First-principles data

Formula  Space group  Case  Functional  Remark  Result  expt.
Sr2MgB2S6  C2/m  -  PBEsol  -  volume per atom 20.5 Å3/atom  -
In3Pb2Se2  R-3m  -  r2SCAN  -  ρ 7.792 g/cm3; average nearest-neighbor distance ⟨dNN⟩ 3.093 Å; a-axis lattice constant 6.406 Å; lattice parameter c 16.49 Å; average In-site bond length (2 nearest neighbors) 3.055 Å  -
CsNdTi₂O₆  P4/mmm, No. 123  -  PBE  -  volume per atom 12.7 Å3/atom  -
Ga2S2Se  P-3m1  at 2 GPa  rVV10  -  DOS within ~0.2 eV of EF 0.528 states/eV per atom  -
ZrTaSi₂  Pmmm, No. 47  -  PET-OMAD-S (machine-learned potential)  -  Voigt–Reuss–Hill shear modulus 54.06 GPa; Hill Young's modulus EH 145.2 GPa; Hill-averaged Poisson ratio 0.343; polycrystalline P-wave velocity 5.228 km s⁻¹; polycrystalline transverse sound velocity 2.554 km s⁻¹; Debye temperature from elastic constants 335.9 K  -
YScN₂  P4/mmm, No. 123  -  PBE  -  B0 174 GPa  -
HfWZr2Si4  Pm  -  PET-OMAD-S (machine-learned potential)  -  volume per atom 16.2 Å3/atom  -
baddeleyite-type titanium dioxide  -  -  HSEsol  -  calculated band gap 3.82 eV  TiO2 (phase not stated): band gap 3.0 eV (298 K)
ordered Ta₀.₅Nb₀.₅C  C2/m, No. 12  R-3m order  PBEsol  -  DOS within ~0.4 eV of EF 0.326 states/eV per atom; total energy with respect to the Cm-ordered phase -1.315 meV atom⁻¹  -
Zr3Cu4Ge2  P-62m  -1% uniaxial strain along [1-100]  PBEsol  -  DOS within ~0.2 eV of EF 0.353 states/eV per atom; energy difference ΔE with respect to the unstrained lattice 0.862 meV atom⁻¹; tension-positive uniaxial stress -1.706 GPa  -
Pd4Sn2Si3  Amm2  -  PBE  -  DOS within ~0.2 eV of EF 0.442 states/eV per atom  -
ordered CdS₀.₅Se₀.₅  -  2D sheet  PBE0@PBE  -  calculated band gap 1.66 eV  -
Ga2S3  R-3c  +2.4% biaxial strain in the (0001) plane  PBE  doubtful: the gap is so narrow that the bands may be crossed or inverted  calculated band gap 0.04 eV  unstrained Ga2S3 (Cc): band gap 3.2 eV
hcp zirconium  -  -  LDA  -  volume per atom 21.7 Å3/atom  volume 23.28 Å³/atom (diffraction)
Y₃InN₄  R3̄m, No. 166  -2.4% biaxial strain in the (0001) plane  PET-OMat-S+D3(BJ) (machine-learned potential)  -  volume per atom 13.5 Å3/atom  -
MnFe₂Ni₃  Pmmm, No. 47  -  PBEsol  -  a-axis lattice constant 2.450 Å; b-axis lattice constant 3.547 Å; lattice parameter c 7.373 Å; ρ 8.881 g/cm3; average nearest-neighbor distance ⟨dNN⟩ 2.449 Å; d_min(Mn–first shell) 2.450 Å  -
Zn₃S₂Se  Imm2, No. 44  -3% biaxial strain in the (010) plane, other dimensions held  PBEsol  -  frequency of the lowest Γ-point optical mode (negative values denote imaginary frequencies) 67.36 cm^-1; mean high-frequency relative permittivity 6.463; static refractive index n(0) averaged over directions 2.542  -
Hf₂ZrNbN₄  Cmmm, No. 65  -3% uniaxial strain along [001]  r2SCAN  -  a-axis lattice constant 6.470 Å; b-axis lattice constant 9.057 Å; lattice parameter c 3.095 Å; ρ 10.93 g/cm3; average nearest-neighbor distance ⟨dNN⟩ 2.239 Å; d_min(N–first shell) 2.239 Å  -
Cd₆SSe₃Te₂  C2/m, No. 12  -  r2SCAN  -  volume per atom 24.5 Å3/atom  -
γ-indium monoselenide  -  +1% uniaxial strain along [0001]  PET-OMat-S+D3(BJ) (machine-learned potential)  -  energy difference ΔE with respect to the unstrained lattice 0.263 meV atom⁻¹; tension-positive uniaxial stress 0.249 GPa  -
KAl4O6I  P6/mmm  -  LDA  -  volume per atom 18.9 Å3/atom  -
TiSiO₄ (titanium orthosilicate)  F4̄3m, No. 216  -  PBE  -  frequency of the lowest Γ-point optical mode (negative values denote imaginary frequencies) 22.83 cm^-1; mean high-frequency relative permittivity 2.600; static refractive index n(0) averaged over directions 1.612; extraordinary minus ordinary refractive index 0.000  -
GeSi5N8  Pm  +1.2% biaxial strain in the (010) plane  GFN1-xTB (tight binding)  -  volume per atom 11.8 Å3/atom  -
Sr₂HfTiO₆  Pmm2, No. 25  -  LDA  doubtful: it includes the strain energy of another functional's geometry  formation energy -3.61 eV atom⁻¹  -
NbMoN2  P-3m1  P-3m1 order with 62% unlike pairs  PET-OMAD-S (machine-learned potential)  -  formation energy -0.91 eV atom⁻¹  -
Zr₂SnPtSe₈  -  2D sheet, +1.6% uniaxial strain along a shortest lattice vector  PET-OMat-S (machine-learned potential)  -  energy difference ΔE with respect to the unstrained lattice 1.347 meV atom⁻¹; uniaxial stress (tension positive) 0.661 N/m  -
LaGa₂  Imma, No. 74  -  r2SCAN  -  volume per atom 22.9 Å3/atom  LaGa2 (P6/mmm): volume 23.71 Å³/atom (diffraction)
Ag₃CdNiSe₄  P4̄3m, No. 215  -  PBE  -  volume per atom 25.4 Å3/atom  -
VN (vanadium nitride)  P6₃mc, No. 186  -  RPBE  -  DOS within ~0.2 eV of EF 0.510 states/eV per atom; average Fermi velocity 2.170 10⁵ m/s  -
Sc₂AlIn₃N₆  P1, No. 1  +1.5% biaxial strain in the (010) plane, other dimensions held  LDA  -  calculated band gap 1.54 eV  -
AlGaB₄N₆  Pm, No. 6  -2% biaxial strain in the (001) plane  r2SCAN  -  volume per atom 7.3 Å3/atom  -
In4TeSeS2  P3m1  -  r²SCAN+D3(BJ)  -  harmonic mean of the directional hole effective masses 0.358 m0; Voigt–Reuss–Hill shear modulus 15.40 GPa; Hill Young's modulus EH 38.80 GPa; second-order elastic constant C11 70.59 GPa; second-order elastic constant C12 23.63 GPa  -